When NiGd (Cmcm) is measured, a = 3.764, b = 10.329, c = 4.242 Å (diffraction, on the paper's own axes). r²SCANh gives NiGd in No. 63 a cell length a of 3.751 Å, a lattice parameter b of 10.268 Å and a c of 4.234 Å.
Measurements on RbCaF3 (Pm-3m) find a shear modulus of 27.28 GPa (perovskite, 298 K, Hill average of measured single-crystal constants, ultrasonic pulse) and a Poisson's ratio of 0.27 (perovskite, 298 K, Hill average of measured single-crystal constants, ultrasonic pulse). DFT-PBE gives RbCaF3 in Pm-3m an effective isotropic shear modulus μ of 26.2 GPa, a tensile modulus (isotropic) of 66.4 GPa, a ν<sub>iso</sub> of 0.266, an elastic stiffness c11 of 99.6 GPa, an elastic stiffness c12 of 21.1 GPa and an elastic stiffness c13 of 21.1 GPa.
In experiments on Au (Fm-3m), a = 4.08 Å (fcc). SCAN gives Au in Fm-3m a cell length a of 4.092 Å.
In experiments on GeSe (Pnma), the smallest direct gap is 1.15 eV (single crystal, room-temperature absorption). CAM-B3LYP gives α-germanium(II) selenide (on the r2SCAN+rVV10 structure) a calculated minimum direct band gap of 3.84 eV.
In the lab, ZrGeTe4 (Cmc21) shows a volume of 29.04 Å³/atom (150 K, diffraction). MS2 gives ZrGeTe4 in Cmc21 a mean atomic volume of 30 Å³ per atom.
HSEsol gives cubic V<sub>4</sub>GaSe<sub>8</sub> an E<sub>form</sub> of -1.0 eV atom⁻¹.
BEEF-vdW gives Heusler FeCo<sub>2</sub>Ge in No. 225 a mean atomic volume of 12 Å³ per atom.
RPBE gives alpha-silver gallate an elastic stiffness c33 of 342 GPa, an elastic stiffness c44 of 16.6 GPa and an elastic stiffness c66 of 62.6 GPa.
In the lab, In3Ru (P42/mnm) shows a Debye temperature of 258 K (single crystal, calorimetric, specific heat). SCAN gives In<sub>3</sub>Ru in No. 136 a longitudinal acoustic velocity (v<sub>L</sub>) of 4.53 km s⁻¹, a transverse sound speed c<sub>T</sub> of 2.58 km s⁻¹ and a Debye temp. of 302 K.
Measurements on FeCr2O4 (Fd-3m) find a = 8.377 Å (cubic spinel, 298 K). PBE0 gives FeCr<sub>2</sub>O<sub>4</sub> (ferrous chromite) in No. 227 a cell length a of 8.368 Å.
B3LYP gives zinc-blende boron antimonide (on the r2SCAN structure) a calculated minimum direct band gap of 3.76 eV.
Experiment gives BaTm2CuO5 (Pnma) a volume of 13.28 Å³/atom (diffraction). revPBE+D3 predicts that green phase BaTm2CuO5 has a mean atomic volume of 13 Å³ per atom.
vdW-DF2 predicts that Sc2Al in P63/mmc has a mean atomic volume of 22 Å³ per atom.
HSE06+D3 gives K3Cu3Th2S7 in Cmcm an E<sub>form</sub> of -1.5 eV atom⁻¹.
In the lab, Ag2Te (P21/c) shows a formation enthalpy of -37.2 kJ/mol (298 K). DFT-r2SCAN gives beta-Ag2Te in P21/c an E<sub>form</sub> of -0.1 eV atom⁻¹.
B3LYP predicts that EuBiW2O9 in Pnma (on the r2SCAN structure) has a calculated minimum direct band gap of 2.89 eV.
In the lab, Co2TiSn (Fm-3m) shows a saturation moment per atom of 0.48 μB. BEEF-vdW predicts that Heusler Co2TiSn in Fm-3m has a magnetic moment of 0.5 μB per atom.
Measurements on Ni2VGa (Fm-3m) find a volume of 12.23 Å³/atom (diffraction). DFT-HSE06 gives Ni2VGa in Fm-3m a mean atomic volume of 12 Å³ per atom.
In experiments on Sr4V2O21Se6 (Fdd2), the band gap is 2.66 eV (powder, UV-vis diffuse reflectance). HSEsol predicts that Sr<sub>4</sub>V<sub>2</sub>O<sub>21</sub>Se<sub>6</sub> in No. 43 has a calculated minimum direct band gap of 4.23 eV.
When HfO2 (P21/c) is measured, the formation enthalpy is -1144.7 kJ/mol (monoclinic, 298 K). revPBE+D3 gives monoclinic hafnium(IV) oxide an E<sub>form</sub> of -3.4 eV atom⁻¹.
Experimentally, RbCl (Fm-3m) has an electronic permittivity of 2.19 (NaCl structure, square of refractive index). B3LYP gives rock-salt RbCl in Fm-3m an electronic part of the relative permittivity (ε<sub>el</sub>) of 2.16.
In experiments on SbSBr (Pnma), a = 8.26, b = 3.97, c = 9.79 Å (diffraction, on the paper's own axes). DFT-r2SCAN gives SbSBr (antimony sulfide bromide) in No. 62 a cell length a of 8.512 Å, a lattice parameter b of 3.974 Å and a c of 10.055 Å.
rVV10 predicts that Au<sub>2</sub>LaGe<sub>2</sub> in No. 139 has a mean atomic volume of 22 Å³ per atom.
When Mn5Si3 (P63/mcm) is measured, the volume is 12.38 Å³/atom (diffraction). DFT-r2SCAN gives D8₈ Mn<sub>5</sub>Si<sub>3</sub> a mean atomic volume of 13 Å³ per atom.